First-principles data

- V2SSe3 (P3m1, trigonal), (0001) plane strained biaxially by +1%: PBE+D3(BJ) volume 18.8 Å³ per atom
- ZrSiO4 (P-4m2, tetragonal): r2SCAN volume 10.3 Å³ per atom; vs experimental value: ZrSiO4 (I41/amd): volume 10.95 Å³/atom (diffraction)
- rutile-type MgF2: vdW-DF-C09 volume 11.1 Å³ per atom; vs experimental value: volume 10.88 Å³/atom (diffraction)
- rocksalt CsI, (001) plane strained biaxially by +3%: PBEsol volume 58.9 Å³ per atom; vs experimental value: unstrained CsI (Pm-3m): volume 47.62 Å³/atom (diffraction)